## monoclinic BaPtP$_2$ [P2/m]
DFT (r2SCAN) results
average DOS within approximately ±0.2 eV of the Fermi level: 0.088 states/eV per atom
Drude ħω_p (rms average over x, y and z): 1.776 eV
directionally averaged resistivity–mean free path product: 94.77 10⁻¹⁶ Ω m²

## tetragonal TaNi$_6$In [P4/mmm]
hybrid DFT (HSE06) results
volume: 12 Å3/atom

## tetragonal K$_4$GaI$_5$ [I4], same cell size and shape as Rb$_4$GaI$_5$
SCAN results
calculated minimum vertical band gap: 3.732 eV

## trigonal ordered ZrS$_{1.5}$Te$_{0.5}$ [P3m1], biaxially strained by +1% in the (0001) plane
rVV10 results
remark: without LO-TO splitting
maximum zone-center phonon frequency (no LO-TO splitting): 307 1/cm

## orthorhombic CoAg$_5$ [Cmmm]
PET-OMat-S (machine-learned potential) results
remark: not the ground state
B$_0$: 99 GPa

## LaNiC2 [Amm2]
DFT-LDA results
ΔH$_f$: -0.3 eV atom⁻¹

## rhombohedral In$_7$N$_3$Sb$_4$ [R3], at p = 2 GPa
DFT (PBEsol) results
remark: without LO-TO splitting
maximum zone-center phonon frequency (no LO-TO splitting): 503 1/cm

## trigonal ScLaPt$_2$Al$_2$ [P$\bar{3}$m1], at p = 12 GPa
hybrid DFT (HSE06) results
average DOS within approximately ±0.2 eV of the Fermi level: 0.406 states/eV per atom

## Mn2FeIn [F-43m]
HSE12 results
remark: not the ground state; doubtful
modulus of rigidity (Hill average): 40.40 GPa
Hill-averaged Young's modulus: 103.1 GPa
C11: 92.51 GPa
C12: 68.87 GPa
C44: 85.96 GPa
Poisson's ratio (Hill): 0.276

## monoclinic YNbO$_4$ [C2/m]
DFT (r2SCAN) results
volume: 15 Å3/atom
measured: YNbO4 (C2/c): volume 12.36 Å³/atom (diffraction)

## ZnHfN2 [P3m1]
rMS-RPBEl results
volume: 12 Å3/atom

## NiAuAgIn2 [P3m1]
DFT (r2SCAN) results
volume: 19 Å3/atom

## tetragonal Zr$_4$NiSi [I422]
DFT (r2SCAN) results
average DOS within approximately ±0.2 eV of the Fermi level: 1.046 states/eV per atom
Drude ħω_p (rms average over x, y and z): 2.989 eV
basal-plane Drude plasma energy ħω_p: 2.788 eV
ħω_p,c: 3.357 eV
directionally averaged resistivity–mean free path product: 15.55 10⁻¹⁶ Ω m²
bulk resistivity × MFP, basal plane: 16.57 10⁻¹⁶ Ω m²

## Y2CN2O2 [P63/mmc], +1.5% uniaxial strain along [0001]
DFT (r2SCAN) results
calculated bandgap: 4.4 eV

## rhombohedral Ba$_2$SrMn$_2$O$_8$ [R$\bar{3}$m]
MS0 results
total magnetic moment per atom: 0.3 μB/atom

## SiGe9 [Cm]
hybrid DFT (HSE06) results
remark: doubtful
CBM effective mass: 0.13 m0

## orthorhombic Rb$_4$SnPbAs$_4$ [I222]
hybrid DFT (HSE06) results
avg. distance from Pb to its 4 NNs: 2.719 angstrom

## cubic Ba$_2$ScTiO$_6$ [Fm$\bar{3}$m]
TM results
average DOS within approximately ±0.2 eV of the Fermi level: 0.673 states/eV per atom

## 4H-SiC, +0.8% uniaxial strain parallel to [11$\bar{2}$0]
GFN1-xTB (tight binding) results
volume: 11 Å3/atom
measured: unstrained SiC (R3m): volume 10.35 Å³/atom (diffraction)

## tetragonal K$_2$Mg$_2$AsP [P4mm], superlattice with 1/1 periodicity
evGW0@PBEsol results
calculated bandgap: 2.4 eV

## SrHfO3 [Cmcm], -1% biaxial strain in the (001) plane
DFT (r2SCAN) results
calculated bandgap: 4.5 eV
measured: unstrained SrHfO3 (cubic perovskite, Pm-3m): band gap 6.1 eV

## monoclinic Mg$_4$BiSbN$_6$ [Cm]
AM05 results
remark: doubtful
average high-frequency dielectric constant: 6.547
static refractive index n(0) averaged over directions: 2.559

## tetragonal Pt$_2$Pd$_3$Li [P4/mmm]
DFT (r2SCAN) results
volume: 14 Å3/atom

## MgYPt2Al2 [P-3m1]
DFT (PBEsol) results
bulk resistivity × MFP, basal plane: 10.82 10⁻¹⁶ Ω m²
ρλ figure of merit for c-axis transport: 11.31 10⁻¹⁶ Ω m²
Poisson's ratio (Hill): 0.317
speed of sound (longitudinal, polycrystalline): 4.498 km s⁻¹
transverse elastic wave velocity in the polycrystal: 2.327 km s⁻¹
θ$_D$ from elastic constants: 296.8 K